Crystal & Space group & Case & Functional & Volume per atom [Å^3/atom] & expt. \\
\hline
AgCoNiSb$_{4}$ & No. 12 & (010) in-plane biaxial strain of +1% & DFT-r2SCAN & 21 & - \\
Ga$_{3}$Ge$_{2}$Mg$_{3}$Pt & No. 189 & - & DFT-PBEsol & 18 & - \\
Cu2ZnSiS4 & Pc & - & DFT-HSE06 & 18 & Cu2ZnSiS4 (Pmn21): volume = 18.26 Å³/atom (296 K, diffraction) \\
BiPbPd$_{6}$ & No. 123 & - & DFT-r2SCAN & 17 & - \\
Te$_{2}$Ti & No. 186 & - & r2SCAN+rVV10 & 28 & Te2Ti (P-3m1): volume = 26.76 Å³/atom (diffraction) \\
BiSe$_{2}$ & No. 2 & 1 GPa & rVV10 & 29 & - \\
Al$_{2}$CuLiS$_{2}$Se$_{2}$ & No. 5 & - & PBEsol+D3 & 20 & - \\
GeN$_{4}$SnZn$_{2}$ & No. 31 & (010) in-plane biaxial strain of +2.25% & DFT-r2SCAN & 13 & - \\
O$_{7}$P$_{4}$Se & No. 2 & 8 GPa & rev-vdW-DF2 & 12 & - \\
Al$_{2}$Cu$_{4}$InS$_{4}$ScSe$_{4}$ & No. 5 & (100) in-plane biaxial strain of +1% & CHGNet 0.3.0 (machine-learned potential) & 22 & - \\
AgAlTe2 & Pmn21 & - & MACE-MPA-0 (machine-learned potential) & 32 & AgAlTe2 (I-42d): volume = 29.31 Å³/atom (diffraction) \\
MnFe5CoGe & P2/m & P2/m order with 29% unlike pairs & SevenNet-0 (machine-learned potential) & 12 & - \\
C$_{6}$H$_{6}$N$_{2}$O$_{2}$Se & No. 2 & - & rVV10 & 11 & - \\
RhSb$_{2}$ & No. 14 & - & PET-MAD-S 1.6 (machine-learned potential) & 22 & volume = 21.58 Å³/atom (diffraction) \\
S$_{4}$TeZr & No. 10 & - & vdW-DF3-opt1 & 23 & - \\
VPSe & Immm & +0.75% biaxial strain in the (001) plane & PET-OMat-S (machine-learned potential) & 15 & - \\
A15 SbV$_{3}$ & - & - & PET-MAD-S 1.6 (machine-learned potential) & 15 & volume = 15.07 Å³/atom (diffraction) \\
Ag$_{9}$Cu & No. 12 & - & EAM (force field) & 17 & - \\
COSe & R3m & +1.5% biaxial strain in the (10-10) plane & DFT (LDA) & 20 & - \\
As$_{4}$CsN$_{3}$O$_{6}$ & No. 191 & - & DFT-HSE06 & 18 & - \\
PbV2O6 & P-31m & - & DFT-r2SCAN & 13 & - \\
Ge$_{2}$Nb$_{3}$SiZr$_{3}$ & No. 189 & - & SevenNet-0 (machine-learned potential) & 18 & - \\
ordered Mg$_{0.5}$Zn$_{0.5}$S & No. 9 & - & DFT-PBEsol & 21 & - \\
BaZrF6 & Fm-3m & -1.5% biaxial strain in the (110) plane & PET-OMAD-S (machine-learned potential) & 24 & unstrained BaZrF6 (Cmme): volume = 15.02 Å³/atom (293 K, diffraction) \\